Calculations on rhombohedral CdSnP₂ (space group R3m, #160) with PBE+D3(BJ) (remark: doubtful: the average over energy may be far from the value at the Fermi level itself, and can even change the other way) yield a density of states within about 0.4 eV of the Fermi level of 0.152 states/eV per atom.
With PBEsol, we obtain for a (010)-oriented orthorhombic ordered Sn₀.₅Si₀.₅O₂ surface (space group Cmmm, #65) (t_film = 9.7 Å) an ionization energy of 7.02 eV.
Calculations on a (11-20)-oriented δ-FeSe surface (t_film = 3.8 Å) with LDA yield a density of states within about 0.4 eV of the Fermi level of 1.603 states/eV per atom, a spin polarisation near the Fermi level of -33.21 % and a largest spin moment on one atom of 3.265 μB.
Calculations on a (110)-oriented tetragonal TiTaRu₂ surface (space group P4/mmm, #123) (t_film = 8.7 Å) with RPBE (remark: doubtful: it includes the strain energy of another functional's geometry) yield a surface energy of 1.98 J/m².
Calculations on the (010) surface of In3PAs2 (space group Imm2) (12.8 Å film) with PBEsol yield a mean distance to the nearest neighbour of 2.567 Å, a distance between the film's outermost nuclei of 11.16 Å and a shortest distance between two atoms of 2.520 Å.
With PBEsol, we obtain for a neutral O vacancy (4-fold site) in NaLiNb2O6 (space group R3) (40-atom cell) a mean outward shift of the defect site's first shell of neighbours of 0.033 Å and a largest shift of a host atom of 0.150 Å.
With MACE-MPA-0 (machine-learned potential), we obtain for MgSiO3 (space group C2/m) (remark: without LO-TO splitting) a highest zone-center phonon of 951 cm⁻¹. In the lab, MgSiO3 (R-3) shows a highest zone-centre phonon of 802 cm⁻¹ (powder, 293 K, Raman spectroscopy).
Calculations on WMo3Te2S6 (space group Pm) with LDA yield a hole mass (harmonic mean over directions) of 0.963 m_e.
With PBE, we obtain for a (100)-oriented tetragonal FeCoNi surface (space group I4mm, #107) (t_film = 5.0 Å) a density of states within about 0.2 eV of the Fermi level of 1.239 states/eV per atom, a spin polarisation near the Fermi level of -70.79 % and a largest spin moment on one atom of 2.866 μB.
Calculations on NiAs-type FeTe with PBEsol (remark: doubtful) yield a formation energy of 0.05 eV per atom.
With rev-vdW-DF2, we obtain for V_Te (q = 0) (next to 3 Mo) in hexagonal MoTaTe₄ (space group P-6m2, #187) (24-atom cell, μi = μi(pure element)) a formation energy of 3.13 eV.
With PET-OMat-S (machine-learned potential), we obtain for orthorhombic KMnFeAs₂ (space group Cmme, #67) a shear modulus (Hill average) of 18.81 GPa and a Young's modulus (Hill average) of 45.53 GPa.